Cd$_{3}$SeTe$_{2}$ [Imm2, orthorhombic], under biaxial strain of +1.5% in the (001) plane
functional: bond-order (force field)
atomic volume: 32.1 A^3/atom

CuBS2 [I-42d], -1.2% biaxial strain in the (001) plane
functional: GGA-PBEsol
atomic volume: 13.6 A^3/atom

Sn$_{3}$N$_{4}$ [I-43d, cubic]
functional: SevenNet-l3i5 (machine-learned potential)
atomic volume: 15.7 A^3/atom

ScInGa$_{2}$O$_{6}$ [R3, rhombohedral]
functional: r²SCAN
atomic volume: 10.9 A^3/atom

ordered PdGe$_{0.5}$Si$_{0.5}$ [Pmn2$_{1}$, orthorhombic], under biaxial strain of +0.75% in the (001) plane
functional: DFT-LDA
atomic volume: 15.1 A^3/atom

ordered Mg$_{0.25}$Zn$_{0.75}$O [P3m1, trigonal]
functional: PET-MAD-S 1.6 (machine-learned potential)
atomic volume: 11.8 A^3/atom

Si$_{2}$GeO$_{6}$ [C2, monoclinic], under biaxial strain of +2.25% in the (001) plane
functional: SevenNet-0 (machine-learned potential)
atomic volume: 14.2 A^3/atom

TaAg$_{3}$ [Pm-3m, cubic], +1.5% [111] uniaxial strain
functional: GGA-PBE
atomic volume: 18.1 A^3/atom

Nb2AlC MAX phase [P63/mmc]
functional: MACE-MPA-0 (machine-learned potential)
atomic volume: 14.8 A^3/atom

HfZr2Ta3N6 [Pmm2]
functional: GGA-PBE
atomic volume: 11.3 A^3/atom

Be$_{12}$Zr [I4/mmm, tetragonal]
functional: GGA-PBEsol
atomic volume: 9.0 A^3/atom

NaSbSe$_{2}$ [R-3m, rhombohedral]
functional: r²SCAN
atomic volume: 25.8 A^3/atom

W3Nb2 [I4/mmm]
functional: PET-OMAD-S (machine-learned potential)
atomic volume: 16.4 A^3/atom

ordered W$_{0.5}$Mo$_{0.5}$O$_{3}$ [Cmm2, orthorhombic]
functional: PET-OMAD-S (machine-learned potential)
atomic volume: 14.0 A^3/atom

MnNi2Sb [P42/mmc]
functional: DFT-LDA
remark: not the ground state
atomic volume: 13.4 A^3/atom
lab value: MnNi2Sb (Fm-3m): volume = 13.50 Å³/atom (diffraction)

Pt$_{3}$Zn$_{3}$Sn$_{2}$ [Pmm2, orthorhombic]
functional: GGA-PBE
atomic volume: 17.9 A^3/atom